{"formula": "CdCN2", "sg": "R-3m, rhombohedral", "case": "(0001) in-plane biaxial strain of -0.8%", "xc": "HSE", "atomic volume [Å³/atom]": 13, "lab value": "unstrained CdCN2 (R-3m): volume 13.10 Å³/atom (diffraction)"}